First-principles data

- PtTiSr₂O₆ [I4/m]: SevenNet-0+D3(BJ) (machine-learned potential) atomic volume 12.2 Å³ per atom
- HfBi₂SrS₄O₂ [P1]: DFT-r2SCAN atomic volume 23.9 Å³ per atom
- InAlCuAgTe₄ [I4̄]: SOGGA atomic volume 29.4 Å³ per atom
- ordered Zn₀.₅Cd₀.₅SnO₃ [R3]: DFT-HSE06 atomic volume 11.8 Å³ per atom
- TiWHf₂Te₈ [C2/m]: rev-vdW-DF2 atomic volume 27.4 Å³ per atom
- CsRb3Pb4Br12 [Im-3m]: DFT-r2SCAN atomic volume 41.6 Å³ per atom
- CaYCu2Ge2 [P-3m1]: PET-OMAD-S (machine-learned potential) atomic volume 19.1 Å³ per atom
- CuAuZr [I4mm]: DFT-r2SCAN atomic volume 17.1 Å³ per atom
- Sc2Nb2Fe2Si3Ge [Cm]: MACE-MPA-0 (machine-learned potential) atomic volume 15.4 Å³ per atom
- ZnNb [P4/nmm]: DFT-PBEsol atomic volume 16.3 Å³ per atom
- Ni₅Co₃ [Cmmm]: MEAM (force field) atomic volume 11.0 Å³ per atom
- Ac₄Se₂TeSH₄ [C2/m]: PET-OMat-S+D3(BJ) (machine-learned potential) atomic volume 21.0 Å³ per atom
- NbBiO₄ [C2/c]: DFT-HSE06 atomic volume 13.1 Å³ per atom [experiment: NbBiO4 (P-1): volume 13.55 Å³/atom (diffraction)]
- GeSc₂Te₄ [I4̄m2]: DFT-PBEsol atomic volume 27.9 Å³ per atom
- AlFe₂Cr [F4̄3m]: DFT-r2SCAN atomic volume 12.6 Å³ per atom
- TaSn2 [I4/mcm]: PET-OMat-S (machine-learned potential) atomic volume 22.9 Å³ per atom [experiment: TaSn2 (Fddd): volume 22.04 Å³/atom (diffraction)]
- Al₂HfSc₄ [R3̄m]: DFT-PBEsol atomic volume 20.8 Å³ per atom
- HfZr7Si8 [Cm]: DFT-r2SCAN atomic volume 17.6 Å³ per atom
- NaAsS₂ [C2/c]: MACE-MPA-0 (machine-learned potential) atomic volume 23.5 Å³ per atom [experiment: NaAsS2 (P21/c): volume 23.00 Å³/atom (diffraction)]
- NiCaSiGe₂ [I4mm]: MACE-MPA-0 (machine-learned potential) atomic volume 18.0 Å³ per atom
- SnRuCe [C2/m]: DFT-r2SCAN atomic volume 22.9 Å³ per atom
- InNi₂Zr₂Sb [I4̄2d]: DFT-HSE06 atomic volume 18.8 Å³ per atom
- Pb₆MgS₇ [C2/m]: DFT-PBEsol atomic volume 24.7 Å³ per atom
- CuKCs₄O₂Te [P4/mmm]: DFT-HSE06 atomic volume 36.5 Å³ per atom